Computed values

Formula  Space group  Case  Functional  Remark  Result  experiment
α-quartz SiO2  P3_221, No. 154  at 5 GPa  HSE06@PBE  -  calculated energy gap 7.89 eV  SiO2 (quartz, P3121) at ambient pressure: band gap 9.0 eV (approximate)
K2CaTiO4  Pmm2  -  DFT (PBEsol)  -  formation energy -2.32 eV atom⁻¹  -
Ni2Co4Fe3Si3  P-3m1, No. 164  -  AM05  -  net magnetic moment μ 1.10 μ_B/atom  -
Sc2PCl  Fmmm  -  LDA (VWN)  -  near-Fermi-level density of states (DOS, window half-width ≈ 0.2 eV) 0.757 states/eV per atom  -
AlRuTi5C3  R3m, No. 160  +3% uniaxial strain along [0001]  DFT (LDA)  -  near-Fermi-level density of states (DOS, window half-width ≈ 0.2 eV) 0.465 states/eV per atom; strain energy 10.35 meV/atom; σ_uniaxial (tensile > 0) 8.615 GPa  -
SbVO4  I-4m2  -  DFT (r2SCAN)  not the ground state; doubtful: it includes the strain energy of another functional's geometry  formation energy -1.95 eV atom⁻¹  -
CrWN  P4/nmm, No. 129  -  MACE-MPA-0 (machine-learned potential)  -  atomic volume 10.9 Å^3/atom  -
w-BN  P63mc  -  DFT (PBEsol)  without LO-TO splitting  highest optical phonon frequency at Γ 1117 1/cm  BN (hexagonal layered (h-BN), P63/mmc): highest zone-centre phonon 1365 cm⁻¹ (powder, Raman spectroscopy)
ScInO3  C2/m, No. 12  +3% biaxial strain in the (010) plane, other dimensions held  DFT (PBE)  -  average electron effective mass 0.40 m0  -
γ-HMnO2  P2_1/c, No. 14  -  DFT (r2SCAN)  -  calculated direct gap E_g,dir 1.423 eV  -
rock-salt BaS  Fm-3m, No. 225  -2% uniaxial strain along [001]  DFT (PBE)  -  atomic volume 33.2 Å^3/atom  unstrained BaS (Fm-3m): volume 32.58 Å³/atom (diffraction)
Cu2CN2  I4/mmm, No. 139  -0.75% biaxial strain in the (100) plane  MACE-MPA-0 (machine-learned potential)  without LO-TO splitting  highest optical phonon frequency at Γ 1927 1/cm  -
rhombohedral Bi2Se3  R-3m, No. 166  -  r2SCAN+D4  -  atomic volume 29.2 Å^3/atom  volume 28.38 Å³/atom (diffraction)
Ti2PbSrO6  P4/mmm, No. 123  +0.75% biaxial strain in the (001) plane  revTPSS  -  strain energy 1.238 meV/atom; average in-plane stress (tensile positive) 2.656 GPa  -
Sn2Pd3Au3  Pm, No. 6  -  DFT (PBE)  -  formation energy -0.28 eV atom⁻¹  -
AlNi2O4  Fd-3m, No. 227  -  DFT (PBE)  -  formation energy -1.47 eV atom⁻¹  -